Experiment gives unstrained CaGaN (P4/nmm) a volume of 16.05 Å³/atom (diffraction). We ran DFT (LDA) on CaGaN (space group P4/nmm) ((001) in-plane biaxial strain of -0.8%) and found that its volume is 14.9 Å3/atom.

When a two-dimensional crystal of SnWS₂Se₂ is calculated with DFT (r2SCAN), the calculated electronic band gap is 0.00 eV.

We ran SevenNet-l3i5 (machine-learned potential) on CdSnSi₂O₆ (space group C2/c) and found that its volume is 13.4 Å3/atom.

In experiments on TiPd (Pm-3m) at ambient pressure, the volume is 16.08 Å³/atom (diffraction). When TiPd (space group Pmma) (9 GPa) is calculated with CHGNet 0.3.0 (machine-learned potential), the volume is 14.9 Å3/atom.

We ran LAK on SrCaNb2O6 (space group P4/mmm) and found that its DOS within ~0.2 eV of E_F is 0.262 states/eV per atom.

When ordered PbS₀.₅Se₀.₅ (space group R3̄m) is calculated with DFT-PBE, the volume is 28.5 Å3/atom.

We ran DFT-PBEsol on Ti₃Ta₃C₄Si₂ (space group P3m1) and found that its unit cell dimension a is 3.093 angstrom, its lattice parameter c is 17.68 angstrom, its calculated density is 8.960 g/cm^3 and its mean distance to the closest neighbouring atom is 2.229 angstrom.

When ZnCNi3 (space group Pm-3m) (+1% biaxial strain in the (001) plane) is calculated with DFT (LDA), the volume is 10.2 Å3/atom.

When 2H-WTe₂ ((0001) in-plane biaxial strain of +1.5%) is calculated with GLLB-SC (remark: doubtful), the orientationally averaged effective hole mass (harmonic average) is 0.435 mₑ.

When AuAg3In (space group R3m) is calculated with PET-OMAD-S (machine-learned potential), the E_form is 0.02 eV/atom.

We ran PBE0@PBE on a two-dimensional crystal of Ga₃TeSeS (+1.5% in-plane biaxial strain) and found that its E_vac − E_VBM is 6.40 eV.

We ran MACE-MPA-0 (machine-learned potential) on RuIrO₄ (space group P4̄2₁m) ((110) in-plane biaxial strain of +1.5%) and found that its volume is 11.2 Å3/atom.

We ran DFT-PBEsol on HfZr₂N₃ (space group P3̄m1) ((0001) in-plane biaxial strain of -3%) and found that its DOS within ~0.2 eV of E_F is 0.290 states/eV per atom, its strain energy is 33.59 meV per atom and its mean in-plane stress σ_∥ (positive = tensile) is -16.02 GPa.

When Ba3ZrRu2O9 (space group P63/mmc) (-2.4% biaxial strain in the (0001) plane) is calculated with DFT-PBEsol (remark: doubtful), the strain energy is 13.82 meV per atom.

When TiC (Fm-3m) is measured, the volume is 10.13 Å³/atom (diffraction). When cubic TiC is calculated with DFT-PBEsol, the volume is 9.9 Å3/atom.

When ordered Al₀.₅In₁.₅O₃ (space group R3) is calculated with DFT-PBE, the unit cell dimension a is 5.392 angstrom, the lattice parameter c is 14.26 angstrom, the calculated density is 6.485 g/cm^3 and the mean distance to the closest neighbouring atom is 2.017 angstrom.

When In₂B₅AlN₈ (space group P3m1) is calculated with PET-MAD-S 1.6 (machine-learned potential), the E_form is -0.42 eV/atom.

When unstrained LiGaO2 (Pna21) is measured, the band gap is 5.2 eV. We ran PBE0@PBE on alpha-LiGaO₂ (space group R3̄m) (under uniaxial strain of -1.5% in the [0001] direction) and found that its calculated electronic band gap is 6.47 eV.

We ran DFT (r2SCAN) on Pd₂CuSn (space group P3m1) (8 GPa) and found that its DOS within ~0.4 eV of E_F is 0.450 states/eV per atom.

When La₂CdSnO₆ (space group P2₁/c) (strained +1.2% in shear between [100] and [010]) is calculated with DFT (LDA), the calculated electronic band gap is 1.14 eV.

When Hf₄MnSb (space group P4/mcc) is calculated with DFT-PBE, the net magnetization is 0.00 μB per atom.

When a two-dimensional crystal of ordered In₀.₅Ga₀.₅S₀.₇₅Te₀.₂₅ is calculated with GLLB-SC, the calculated electronic band gap is 1.94 eV.

We ran DFT-PBEsol on ordered TiPtGe₀.₅Si₀.₅ (space group Pmn2₁) (under uniaxial strain of -0.5% in the [010] direction) and found that its volume is 14.9 Å3/atom.

We ran DFT-PBEsol on ordered BiIn₀.₅Ga₀.₅O₃ (space group P6̄m2) and found that its calculated minimum direct band gap is 1.845 eV.